compound	symmetry	case	theory	remark	result	experimental value
Ge7Pb	I-42m	-	PET-OMAD-S (machine-learned potential)	-	elastic stiffness coefficient c44 37.58 GPa; polycrystalline Poisson's ratio ν (Hill average) 0.272; speed of sound (longitudinal, polycrystalline) 3.976 km/s; polycrystalline transverse sound velocity 2.224 km/s; Debye temperature ΘD from the average sound velocity 252.8 K	-
ordered Ga0.5Al0.5Sb	P21/m	-	PET-OMAD-S (machine-learned potential)	-	bulk modulus B0 46 GPa	-
Mg2O3S3ScW	P1	-	GGA-PBEsol	-	speed of sound (longitudinal, polycrystalline) 5.631 km/s; polycrystalline transverse sound velocity 2.828 km/s; Debye temperature ΘD from the average sound velocity 378.2 K	-
Nb4CoIr3	I4/mmm	-	HSE06 hybrid DFT	-	E_form -0.40 eV atom⁻¹	-
Y2PtAg	P4/mmm	-	HSE06 hybrid DFT	-	average DOS within approximately ±0.2 eV of the Fermi level 0.560 states/eV per atom; mean Fermi speed 6.870 10⁵ m/s	-
InGaSb2	Pmm2	-	GGA-PBEsol	-	average volume per atom 25.0 Å^3/atom	-
CdMg4O5	I-4m2	+4.5% shear strain between [001] and [100]	GGA-PBEsol	without LO-TO splitting	highest optical phonon frequency at Γ 633 cm⁻¹	-
fergusonite O4TaY	C2/c	-	r2SCAN+SOC	-	average volume per atom 12.3 Å^3/atom	O4TaY (P2/c): volume 12.25 Å³/atom (diffraction)
La2RhPd	P4/mmm	-	GGA-PBEsol	doubtful	mean Fermi speed 4.792 10⁵ m/s	-
Al3Ru4Ta	P4/mmm	-	r2SCAN meta-GGA	-	phonon resistivity ρph perpendicular to c at room temperature 10.96 μΩ cm; c-axis ρe-ph at room temperature 11.19 μΩ cm; electron-phonon coupling strength λ 0.226; electronic mean free path at room temperature 13.13 nm	-
InSb2Te	P-1	-0.5% biaxial strain in the (010) plane	GGA-PBEsol	-	a-axis length 4.268 angstrom; unit-cell parameter b 6.894 angstrom; c-axis length 8.960 angstrom; volumetric mass density 6.914 g/cm³; average nearest-neighbor distance ⟨dNN⟩ 2.929 angstrom; minimum distance from Sb to its nearest neighbors 2.911 angstrom	-
CrCuO2	Cmcm	at p = 3 GPa	r2SCAN meta-GGA	-	magnetic moment per atom 0.00 μB per atom	-
Au2GeS3	Cc	-	HISS+SOC	-	average volume per atom 23.0 Å^3/atom	-
AgSSeY	Cmm2	-	GGA-PBEsol	-	lowest optical phonon frequency at Γ (imaginary shown as negative) 42.25 cm⁻¹	-
GeO8SiZr2	I-4m2	under biaxial strain of +1% in the (110) plane	r2SCAN meta-GGA	-	a-axis length 6.667 angstrom; c-axis length 6.190 angstrom; volumetric mass density 4.965 g/cm³; average nearest-neighbor distance ⟨dNN⟩ 1.762 angstrom; minimum distance from Zr to its nearest neighbors 2.105 angstrom; d_max from Zr to its first coordination shell 2.345 angstrom	-
Cd3Mg2Se2Te4Zn	C2	-	GGA-PBEsol	-	calculated electronic band gap 1.00 eV	-
CsRbGeCl4	I4mm	+2% uniaxial strain along [110], other dimensions held	GGA-PBEsol	-	lowest optical phonon frequency at Γ (imaginary shown as negative) -53.85 cm⁻¹	-
In3Zr5	Cmmm	-	HSE06 hybrid DFT	-	average DOS within approximately ±0.2 eV of the Fermi level 0.614 states/eV per atom	-
Al2GaN2Sb	P21	-	GGA-PBEsol	-	CBM effective mass 0.25 m_e	-
Au3Br6CsLi2	C2/m	-	MS-B86bl	doubtful: it includes the strain energy of another functional's geometry	E_form -0.80 eV atom⁻¹	-
AlBe4Ir	F-43m	-	CAM-B3LYP	-	calculated electronic band gap 3.48 eV	-
Cu2S3TeV	Cm	under biaxial strain of -0.75% in the (001) plane	vdW-DF-cx	-	average volume per atom 21.5 Å^3/atom	-
OSr3Zn	Pm-3m	-	HSE06 hybrid DFT	-	E_form -1.08 eV atom⁻¹	-
Bi2S3	P21/m	-	CAM-B3LYP	-	calculated smallest direct gap 4.349 eV	Bi2S3 (Pnma): smallest direct gap 1.7 eV (electrodeposited film)
InN5Sc2Y2	C2/m	-	r2SCAN meta-GGA	-	calculated electronic band gap 1.15 eV	-
Al2Co2Si	C2/m	-	N12	-	average volume per atom 12.6 Å^3/atom	-
Rh	P63/mmc	+1% biaxial strain in the (0001) plane	r2SCAN meta-GGA	-	ε⊥ (normal to the (0001) plane) -0.653 %	-
GaOPS3	P1	ε_[001] = -1.2%, uniaxial	SevenNet-0 (machine-learned potential)	-	strain energy per atom 0.261 meV/atom; uniaxial tensile stress (negative in compression) -0.319 GPa	-
Ca3Cu2Mg	P4/mmm	under biaxial strain of -1% in the (100) plane	PBEsol+D3(BJ)	-	average DOS within approximately ±0.2 eV of the Fermi level 0.826 states/eV per atom	-
GaLiSe4Zn2	I-42m	-	r2SCAN meta-GGA	-	average volume per atom 22.9 Å^3/atom	-
Al2Au2SSe3	C2	-	r2SCAN meta-GGA	without LO-TO splitting	highest optical phonon frequency at Γ 392 cm⁻¹	-
Cd2Ti	P6/mmm	-	HSE06 hybrid DFT	-	calculated electronic band gap 0.00 eV	-